DFT results

Task: estimate the optB88-vdW result for cubic NbN (at 7.5 GPa).
Answer: volume 10.7 Å³ per atom
Experiment gives NbN (Fm-3m) at ambient pressure a volume of 10.57 Å³/atom (diffraction).

Q: What does optB88-vdW give for YScIn₂N₄ in Pmm2 (+1.6% [100] uniaxial strain)?
A: The volume is 13.3 Å³ per atom.

Task: estimate the GGA-PBE result for Sm₂Co₇AsP₃ in Pmn2₁.
Answer: volume 13.6 Å³ per atom

Q: What does PET-OMat-S+D3(BJ) (machine-learned potential) give for ZrGeTe in P4/nmm (-1.2% [001] uniaxial strain)?
A: The volume is 20.9 Å³ per atom.
Experiment gives unstrained ZrGeTe (P4/nmm) a volume of 21.42 Å³/atom (diffraction).